Calculated properties

Task: estimate the PBEsol result for CuLaOS [#129] ([110] axis strained uniaxially by +1.5%).
Answer: mean ε_trans -0.499 %

Task: estimate the Tersoff (force field) result for Ge2Si [Imm2] (at 2 GPa).
Answer: lowest optical phonon frequency at Γ (imaginary shown as negative) 141.6 cm^-1

Q: What does PBEsol give for intermetallic W2RuFe3 [#40] (under biaxial strain of +1% in the (010) plane) (remark: doubtful)?
A: The magnetization M is 0.4 Bohr magnetons per atom.

Q: What does PBEsol give for titanium aluminum nitride (Ti3AlN4) [#156]?
A: The crystallographic density D_x is 4.076 g/cm^3, the average distance from each atom to its closest neighbor is 1.933 Å, the a-axis lattice constant is 3.200 Å, the c lattice constant is 10.41 Å and the average of the 4 shortest interatomic distances from the Ti site is 1.972 Å.

Task: estimate the CHGNet 0.3.0 (machine-learned potential) result for MnRh2O4 [Fd-3m] (+2.4% biaxial strain in the (001) plane, other dimensions held).
Answer: ΔE vs. the undeformed cell 10.42 meV atom⁻¹ and average of the two in-plane principal stresses (tension taken as positive) 5.954 GPa

Q: What does r²SCAN give for indium aluminum arsenide (In6AlAs7) [#8] ([100] axis strained uniaxially by -0.8%)?
A: The ΔE vs. the undeformed cell is 0.317 meV atom⁻¹ and the uniaxial tensile stress (negative in compression) is -0.458 GPa.

Q: What does r²SCAN give for lead hafnium oxide (Pb3Hf2O7) [#139] (under 1.5 GPa)?
A: The calculated band gap E_g is 2.5 eV.

Q: What does PBEsol give for InGa2Al2Sb5 [Imm2] (+1% biaxial strain in the (100) plane)?
A: The ΔE vs. the undeformed cell is 1.856 meV atom⁻¹ and the average of the two in-plane principal stresses (tension taken as positive) is 1.018 GPa.

Task: estimate the PBEsol result for Al2Ga2N3Sb [#6].
Answer: volume per atom 15 Å3/atom

Q: What does SevenNet-0 (machine-learned potential) give for VMoN2 [R-3m]?
A: The volume per atom is 10 Å3/atom.

Q: What does LDA give for cubic In2ZnS4 [#227]?
A: The calculated minimum direct band gap is 1.220 eV.
Experiment gives In2ZnS4 (hexagonal, P63mc) a band gap of 2.5 eV (powder, 300 K, UV-Vis diffuse reflectance).

Q: What does PET-MAD-S 1.6+D3(BJ) (machine-learned potential) give for Sb2Se2Te [#160] (under biaxial strain of +1.5% in the (0001) plane) (remark: without LO-TO splitting)?
A: The highest optical phonon frequency at Γ is 188 cm^-1.

Q: What does PBE give for defect chalcopyrite Ga2MnS4?
A: The magnetization M is 0.7 Bohr magnetons per atom.

Q: What does mBJ give for rock-salt PbSe [#225] ([110] axis strained uniaxially by -0.8%)?
A: The calculated band gap E_g is 0.8 eV.
In experiments on unstrained PbSe (Fm-3m), the band gap is 0.27 eV (approximate).

Q: What does PBE give for westerveldite (FeAs) (under 10 GPa) (remark: doubtful)?
A: The average DOS within approximately ±0.2 eV of the Fermi level is 0.277 states/eV per atom.

Task: estimate the PBE+D3(BJ) result for barium lead tin fluoride (Ba2PbSnF8) [#99].
Answer: a-axis lattice constant 4.488 Å, c lattice constant 10.62 Å, crystallographic density D_x 5.839 g/cm^3 and average distance from each atom to its closest neighbor 2.373 Å